Crystal & Symmetry & Case & measured & Theory & Remark & Result \\
\hline
α-aluminum & - & -1.2% (110) biaxial strain & - & GGA-PBEsol & - & Fermi-level density of states 0.400 states/eV per atom; Fermi velocity averaged over the Fermi surface 14.27 10⁵ m/s; E(ε) − E(0) 1.050 meV per atom; mean biaxial stress (tension positive) -1.198 GPa \\
B20 PtAl & #198 & under an applied pressure of 2 GPa & - & r²SCAN & doubtful & mean density of states in a window of roughly ±0.2 eV centred on E$_F$ 0.153 states/eV per atom \\
HfPtS4 & P2/m & - & - & PBE+D3(BJ) & - & calculated band-gap energy 0.68 eV \\
sulvanite-type copper niobium sulfide & - & +2% axial strain in the [001] direction & unstrained Cu3NbS4 (P-43m): volume = 20.80 Å³/atom (294 K, diffraction) & AM05+U & - & cell volume per atom 20.7 Å3/atom \\
Ge1 Mn1 O4 & #65 & +2% (001) biaxial strain & - & PET-OMat-S (machine-learned potential) & - & E(ε) − E(0) 8.046 meV per atom; mean biaxial stress (tension positive) 6.220 GPa \\
WNb6 & Fmmm & -1.2% uniaxial strain along [100] & - & GGA-PBE & - & mean density of states in a window of roughly ±0.2 eV centred on E$_F$ 1.159 states/eV per atom \\
strontium barium zirconium oxide SrBaZr$_2$O$_6$ & #123 & - & - & CHGNet 0.3.0 (machine-learned potential) & - & frequency of the lowest Γ-point optical mode (negative values denote imaginary frequencies) -97.39 1/cm \\
Ag2CO3 & P21/m & -2.4% uniaxial strain along [010] & unstrained Ag2CO3 (P21/m): volume = 12.57 Å³/atom (diffraction) & GGA-PBEsol & - & cell volume per atom 12.3 Å3/atom \\
SnCdO2 & I4mm & - & - & MACE-MPA-0 (machine-learned potential) & - & cell volume per atom 18.8 Å3/atom \\
intermetallic TaRu$_3$ & #221 & - & - & MACE-MPA-0 (machine-learned potential) & - & B$_0$ 259 GPa \\
tantalum molybdenum nitride Ta$_3$Mo$_3$N$_4$ & #99 & - & - & GGA-PBE & without LO-TO splitting & maximum zone-center phonon frequency (no LO-TO splitting) 589 1/cm \\
intermetallic RuNiCu$_2$ & #8 & +2% (100) biaxial strain & - & GGA-PBE & - & total magnetic moment per atom 0.18 Bohr magnetons per atom \\
Al1 C4 Si1 Ta6 & #187 & - & - & MACE-MPA-0 (machine-learned potential) & - & E$_{form}$ -0.59 eV/atom \\
cobalt nickel silicide CoNiSi$_4$ & #123 & biaxially strained by -4.5% in the (001) plane, cell otherwise fixed & - & GFN1-xTB (tight binding) & without LO-TO splitting & maximum zone-center phonon frequency (no LO-TO splitting) 446 1/cm \\
As1 Cu3 Li3 P1 & #156 & - & - & r2SCAN+rVV10 & - & calculated band-gap energy 0.00 eV \\
Ge2 S5 Sb1 Sc1 & #156 & - & - & rev-vdW-DF2 & - & orientationally averaged effective hole mass (harmonic average) 1.177 m₀ \\